{"formula": "MgO2", "sg": "Pa-3", "case": "+0.5% biaxial strain in the (110) plane", "measured": "unstrained MgO2 (Pa-3): density 3.3 g/cm³", "xc": "LDA", "D_calc [g cm⁻³]": 3.408, "mean nearest-neighbour (NN) spacing [Å]": 1.669, "min. O–1NN distance [Å]": 1.476, "d_max from O to its first coordination shell [Å]": 1.477, "out-of-plane strain ε_⊥ for the (110) orientation [%]": -0.322}
{"formula": "monoclinic HfO2", "sg": "P21/c", "measured": "density 10.108 g/cm³ (monoclinic, baddeleyite type, 298 K, X-ray density), a = 5.117, b = 5.175, c = 5.291 Å (on the paper's own axes)", "xc": "r2SCAN", "D_calc [g cm⁻³]": 10.23, "mean nearest-neighbour (NN) spacing [Å]": 2.065, "a [Å]": 5.094, "b-axis length [Å]": 5.158, "c-axis lattice parameter [Å]": 5.272, "∠(a, c) of the conventional cell [degrees]": 99.50}
{"formula": "stannite Cu2HgSnSe4", "sg": "I-42m", "measured": "density 6.47 g/cm³ (tetragonal), a = 5.818 Å (tetragonal)", "xc": "PBE", "D_calc [g cm⁻³]": 6.170, "mean nearest-neighbour (NN) spacing [Å]": 2.504, "a [Å]": 5.942, "c-axis lattice parameter [Å]": 11.62, "average distance from the Hg site to its 4 nearest neighbors [Å]": 2.721}
{"formula": "Sm2TiAlO6", "sg": "P4/mmm", "xc": "PBE", "D_calc [g cm⁻³]": 6.847, "mean nearest-neighbour (NN) spacing [Å]": 2.059, "a [Å]": 3.861, "c-axis lattice parameter [Å]": 7.670, "average distance from the Sm site to its 12 nearest neighbors [Å]": 2.726}
{"formula": "Ag2Se", "sg": "I4/mmm", "measured": "Ag2Se (P212121): density 8 g/cm³", "xc": "PBEsol", "D_calc [g cm⁻³]": 7.845, "mean nearest-neighbour (NN) spacing [Å]": 2.726, "a [Å]": 4.479, "c-axis lattice parameter [Å]": 6.220, "average distance from the Se site to its 8 nearest neighbors [Å]": 2.726}
{"formula": "GeSi2", "sg": "C2/m", "xc": "PBE", "D_calc [g cm⁻³]": 3.330, "mean nearest-neighbour (NN) spacing [Å]": 2.382, "a [Å]": 13.02, "b-axis length [Å]": 3.929, "c-axis lattice parameter [Å]": 5.553, "∠(a, c) of the conventional cell [degrees]": 115.2}
{"formula": "Ni4AlSi", "sg": "P-6m2", "xc": "PBE", "D_calc [g cm⁻³]": 7.078, "mean nearest-neighbour (NN) spacing [Å]": 2.349, "a [Å]": 3.973, "c-axis lattice parameter [Å]": 4.974, "average distance from the Al site to its 11 nearest neighbors [Å]": 2.505}
{"formula": "TaTiIr4", "sg": "F-43m", "xc": "PBEsol", "D_calc [g cm⁻³]": 17.67, "mean nearest-neighbour (NN) spacing [Å]": 2.693, "a [Å]": 7.211, "average distance from the Ta site to its 16 nearest neighbors [Å]": 3.023}
{"formula": "ZrTiC2", "sg": "Pmmn", "xc": "PBEsol", "D_calc [g cm⁻³]": 6.038, "mean nearest-neighbour (NN) spacing [Å]": 2.183, "a [Å]": 3.274, "b-axis length [Å]": 4.821, "c-axis lattice parameter [Å]": 5.684, "average distance from the C site to its 8 nearest neighbors [Å]": 2.289}
{"formula": "Mg2STe", "sg": "P3m1", "xc": "PBEsol", "D_calc [g cm⁻³]": 3.144, "mean nearest-neighbour (NN) spacing [Å]": 2.532, "a [Å]": 4.278, "c-axis lattice parameter [Å]": 6.939, "average distance from the Mg site to its 4 nearest neighbors [Å]": 2.624}
{"formula": "WAl5", "sg": "P6322", "measured": "WAl5 (P63): density 5.742 g/cm³ (X-ray)", "xc": "PBE", "D_calc [g cm⁻³]": 5.705, "mean nearest-neighbour (NN) spacing [Å]": 2.756, "a [Å]": 4.909, "c-axis lattice parameter [Å]": 8.890, "average distance from the W site to its 12 nearest neighbors [Å]": 2.794}
{"formula": "ZrSi2O6", "sg": "C222", "xc": "PBEsol", "D_calc [g cm⁻³]": 2.604, "mean nearest-neighbour (NN) spacing [Å]": 1.666, "a [Å]": 5.207, "b-axis length [Å]": 9.908, "c-axis lattice parameter [Å]": 6.017, "average distance from the Zr site to its 4 nearest neighbors [Å]": 1.938}
{"formula": "B2 MnNi", "sg": "Pm-3m", "case": "-1.2% biaxial strain in the (110) plane", "xc": "PBE", "remark": "not the ground state", "D_calc [g cm⁻³]": 7.886, "mean nearest-neighbour (NN) spacing [Å]": 2.478, "min. Ni–1NN distance [Å]": 2.478, "d_max from Ni to its first coordination shell [Å]": 2.514, "out-of-plane strain ε_⊥ for the (110) orientation [%]": 0.925}
{"formula": "Eu2PtAu", "sg": "Fm-3m", "case": "-1.2% biaxial strain in the (001) plane", "xc": "PBEsol", "D_calc [g cm⁻³]": 12.78, "mean nearest-neighbour (NN) spacing [Å]": 3.086, "min. Au–1NN distance [Å]": 3.086, "d_max from Au to its first coordination shell [Å]": 3.086, "out-of-plane strain ε_⊥ for the (001) orientation [%]": 1.422}
{"formula": "CdAg3", "sg": "I4/mmm", "xc": "LDA", "D_calc [g cm⁻³]": 10.83, "mean nearest-neighbour (NN) spacing [Å]": 2.868, "a [Å]": 4.064, "c-axis lattice parameter [Å]": 8.094, "average distance from the Cd site to its 12 nearest neighbors [Å]": 2.870}
{"formula": "β-AuCd", "case": "+1% biaxial strain in the (110) plane", "measured": "unstrained AuCd (trigonal, P31m): density 14.02 g/cm³ (298 K, X-ray density, X-ray diffraction)", "xc": "r2SCAN", "D_calc [g cm⁻³]": 13.43, "mean nearest-neighbour (NN) spacing [Å]": 2.900, "min. Au–1NN distance [Å]": 2.900, "d_max from Au to its first coordination shell [Å]": 2.937, "out-of-plane strain ε_⊥ for the (110) orientation [%]": -0.910}
{"formula": "ordered SnS0.5Se1.5", "sg": "P3m1", "xc": "PBE+D3(BJ)", "D_calc [g cm⁻³]": 5.909, "mean nearest-neighbour (NN) spacing [Å]": 2.757, "a [Å]": 3.778, "c-axis lattice parameter [Å]": 11.52, "average distance from the Sn site to its 6 nearest neighbors [Å]": 2.773}
{"formula": "LaSc4InN6", "sg": "C2/m", "xc": "PBEsol", "D_calc [g cm⁻³]": 5.667, "mean nearest-neighbour (NN) spacing [Å]": 2.197, "a [Å]": 5.636, "b-axis length [Å]": 10.10, "c-axis lattice parameter [Å]": 5.620, "∠(a, c) of the conventional cell [degrees]": 108.6}
{"formula": "Y2SbBi", "sg": "R-3m", "xc": "PBEsol", "D_calc [g cm⁻³]": 7.168, "mean nearest-neighbour (NN) spacing [Å]": 3.077, "a [Å]": 4.365, "c-axis lattice parameter [Å]": 21.42, "average distance from the Y site to its 6 nearest neighbors [Å]": 3.088}
{"formula": "WNbO4", "sg": "P-421m", "xc": "PBE", "D_calc [g cm⁻³]": 8.085, "mean nearest-neighbour (NN) spacing [Å]": 2.009, "a [Å]": 4.957, "c-axis lattice parameter [Å]": 5.696, "average distance from the W site to its 6 nearest neighbors [Å]": 2.011}
{"formula": "TaW3", "sg": "Pm-3n", "case": "+2% biaxial strain in the (110) plane", "xc": "PBEsol", "D_calc [g cm⁻³]": 18.14, "mean nearest-neighbour (NN) spacing [Å]": 2.621, "min. W–1NN distance [Å]": 2.543, "d_max from W to its first coordination shell [Å]": 3.173, "out-of-plane strain ε_⊥ for the (110) orientation [%]": -1.988}
{"formula": "Sn3PbSeS3", "sg": "Immm", "xc": "r2SCAN", "D_calc [g cm⁻³]": 5.955, "mean nearest-neighbour (NN) spacing [Å]": 2.933, "a [Å]": 8.344, "b-axis length [Å]": 8.351, "c-axis lattice parameter [Å]": 11.82}
{"formula": "PbSnSb2", "sg": "R3m", "xc": "PBE+D3(BJ)", "D_calc [g cm⁻³]": 5.908, "mean nearest-neighbour (NN) spacing [Å]": 2.863, "a [Å]": 4.437, "c-axis lattice parameter [Å]": 28.16, "mean first-shell distance at the Sb site [Å]": 2.904}
{"formula": "MnFe2Au", "sg": "Pmm2", "xc": "PBE", "remark": "not the ground state", "D_calc [g cm⁻³]": 10.84, "mean nearest-neighbour (NN) spacing [Å]": 2.563, "a [Å]": 2.999, "b-axis length [Å]": 3.035, "c-axis lattice parameter [Å]": 6.120, "mean first-shell distance at the Fe site [Å]": 2.692}
{"formula": "Mg2CdHg3O6", "sg": "P3m1", "xc": "PBE", "D_calc [g cm⁻³]": 9.174, "mean nearest-neighbour (NN) spacing [Å]": 2.299, "a [Å]": 3.273, "c-axis lattice parameter [Å]": 16.75, "average distance from the Hg site to its 6 nearest neighbors [Å]": 2.463}
{"formula": "NaBiO3", "sg": "R3c", "case": "started as Cc", "measured": "NaBiO3 (R-3): density 6.5 g/cm³ (given as relative density)", "xc": "r2SCAN", "D_calc [g cm⁻³]": 7.064, "mean nearest-neighbour (NN) spacing [Å]": 2.129, "a [Å]": 5.673, "minimum pair distance r_min around Bi sites [Å]": 2.088}
{"formula": "B2NAs", "sg": "P-6m2", "xc": "rev-vdW-DF2", "D_calc [g cm⁻³]": 3.403, "mean nearest-neighbour (NN) spacing [Å]": 1.757, "a [Å]": 3.043, "c-axis lattice parameter [Å]": 6.726, "average distance from the As site to its 3 nearest neighbors [Å]": 1.757}
{"formula": "CuCd3", "sg": "Pm-3m", "xc": "PBEsol", "D_calc [g cm⁻³]": 9.351, "mean nearest-neighbour (NN) spacing [Å]": 2.930, "a [Å]": 4.144, "average distance from the Cu site to its 12 nearest neighbors [Å]": 2.930}
{"formula": "Ir2Cu", "sg": "I4/mcm", "xc": "PBEsol", "D_calc [g cm⁻³]": 18.43, "mean nearest-neighbour (NN) spacing [Å]": 2.394, "a [Å]": 6.117, "c-axis lattice parameter [Å]": 4.316, "average distance from the Ir site to its 15 nearest neighbors [Å]": 2.861}
{"formula": "Cu", "measured": "density 8960 kg/m³ (at STP), a = 3.61 Å (fcc, 298 K)", "xc": "PBE", "D_calc [g cm⁻³]": 8.805, "mean nearest-neighbour (NN) spacing [Å]": 2.569, "a [Å]": 3.633, "average distance from the Cu site to its 12 nearest neighbors [Å]": 2.569}
{"formula": "Sn4C9Si3", "sg": "P3m1", "xc": "PBEsol", "D_calc [g cm⁻³]": 5.564, "mean nearest-neighbour (NN) spacing [Å]": 1.861, "a [Å]": 2.932, "c-axis lattice parameter [Å]": 26.74, "average distance from the C site to its 4 nearest neighbors [Å]": 1.833}
{"formula": "PtAs2", "sg": "P-3m1", "case": "started as C2/m", "measured": "PtAs2 (pyrite, Pa-3): density 10.58 g/cm³", "xc": "PBE+D3(BJ)", "D_calc [g cm⁻³]": 10.60, "mean nearest-neighbour (NN) spacing [Å]": 2.533, "a [Å]": 3.573, "c-axis lattice parameter [Å]": 4.886, "minimum pair distance r_min around Pt sites [Å]": 2.533}